formula, symmetry, system, method, remark, result, observed
Cu3AgAl3, R3, -, vdW-DF2, -, calculated band gap 0.00 eV, -
manganese monogermanide, P213, +1.5% uniaxial strain parallel to [001], GGA-PBEsol, -, "density of states within about 0.2 eV of the Fermi level 0.653 states/eV per atom; spin polarisation near the Fermi level 8.53 %; largest spin moment on one atom 2.011 μB; energy relative to the unstrained cell 1.934 meV/atom; uniaxial stress, positive in tension 3.438 GPa", "MnGe (P213): ordered moment 1.81 μB (for Mn, in a model of a helix of constant moment, at 1.8 K, by neutron diffraction, on a powder)"
In4Pd6SnPb, C2/m, -, HSE06, -, density of states within about 0.4 eV of the Fermi level 0.245 states/eV per atom, -
Hf2V3Os, R-3m, -, SCAN, "doubtful: the average over energy may be far from the value at the Fermi level itself, and can even change the other way", density of states within about 0.2 eV of the Fermi level 0.903 states/eV per atom, -
CuFe3PtNi, Pmm2, at 2.5 GPa, HSE06, -, calculated band gap 0.00 eV, -
Pd2Sn3, P63/mmc, -3% biaxial strain in the (10-10) plane, r²SCAN, -, lattice constant c 12.73 Å; density 8.978 g/cm³; mean distance to the nearest neighbour 2.716 Å; shortest distance from Sn to its first shell of neighbours 2.683 Å; longest distance from Sn to its first shell of neighbours 3.553 Å; strain normal to the (10-10) plane 3.951 %, -
In4CuPd3La2, P-4m2, with the lattice vectors of La2Pd3CuAl4, r²SCAN, doubtful, density of states within about 0.2 eV of the Fermi level 0.553 states/eV per atom, -
Zr6O3N, R32, "R32-type order, 50% pairs of dissimilar atoms", r²SCAN, -, formation energy -2.16 eV/atom, -
inverse Heusler CoMn2Ge, F-43m, "biaxially strained by -2.25% in the (001) plane, cell otherwise fixed", GGA-PBEsol, -, net magnetic moment 0.75 μB/atom, "unstrained CoMn2Ge (F-43m): saturation moment per atom 0.7475 μB (polycrystal, 5 K, SQUID)"
Ga3AlS4I4, Cm, -, G0W0+BSE, -, binding energy of the lowest direct exciton 0.530 eV; refractive index at 589 nm with excitons 2.226, -
Si2C3, Imma, -, rVV10, -, volume 11.5 Å³/atom, -
Ga2Pt4TaSc, P-6m2, at 6 gigapascals, GGA-PBEsol, -, volume 15.9 Å³/atom, -
Zr4CrN5, R-3m, -, PET-OMat-S (machine-learned potential), without LO-TO splitting, highest zone-center phonon frequency 522 cm-1, -
ordered Mo0.5W0.5C, P-6m2, with the lattice vectors of NbMoC2, HSEsol, -, calculated band gap 0.00 eV, "unstrained Mo0.5W0.5C (hexagonal, P-6m2): band gap 0 eV (a metal, no gap)"
Al2Cu4Co, I4mm, -, MACE-MPA-0 (machine-learned potential), -, elastic constant C44 13.75 GPa; Poisson's ratio (Hill average) 0.413; longitudinal speed of sound in a polycrystal 4.692 km/s; transverse speed of sound in a polycrystal 1.802 km/s; elastic Debye temperature 260.3 K, -
Ag2BaGe3, P6/mmm, -, r²SCAN, -, density 7.071 g/cm³; mean distance to the nearest neighbour 2.887 Å; lattice constant a 5.960 Å; lattice constant c 4.358 Å; mean distance from the Ge site to its 8 nearest neighbours 2.878 Å, -